Simulation summary

## LiGeNO in Pmmn, no. 59
GGA-PBEsol results
cell volume per atom: 9 Å³/atom

## MgCd2HgS4 (magnesium cadmium mercury sulfide) in P3m1, no. 156
r²SCAN results
cell volume per atom: 25 Å³/atom

## TaCr2 in Fd-3m, +2.25% biaxial strain in the (111) plane
HSE results
cell volume per atom: 14 Å³/atom
experiment: unstrained TaCr2 (P63/mmc): volume 14.11 Å³/atom (diffraction)

## Ag2CuTaTe4 in P-42m, at 6 GPa
vdW-DF2 results
cell volume per atom: 28 Å³/atom

## Ni2B (nickel boride) in I4/mcm, no. 140
CHGNet 0.3.0 (machine-learned potential) results
cell volume per atom: 9 Å³/atom
experiment: volume 8.82 Å³/atom (diffraction)

## Ti-Sn compound Ti3Sn in Pm-3m, no. 221, [111] axis strained uniaxially by +1%
GGA-PBEsol results
cell volume per atom: 17 Å³/atom

## ZnPbSrO2ICl in Cm, no. 8
HSE results
cell volume per atom: 24 Å³/atom

## Al2SSe2 in Cc
DFT-LDA results
cell volume per atom: 23 Å³/atom

## Mg-Pt-Al compound MgPt2Al in I4/mmm, no. 139
SCAN+rVV10 results
cell volume per atom: 14 Å³/atom

## Ge3C in P-4m2
GFN1-xTB (tight binding) results
cell volume per atom: 18 Å³/atom

## Sr2CaO3 (strontium calcium oxide) in P-3m1, no. 164, (0001) in-plane biaxial strain of -1%
rSCAN results
cell volume per atom: 16 Å³/atom

## ZrPtGa in P63/mmc
HSE results
cell volume per atom: 17 Å³/atom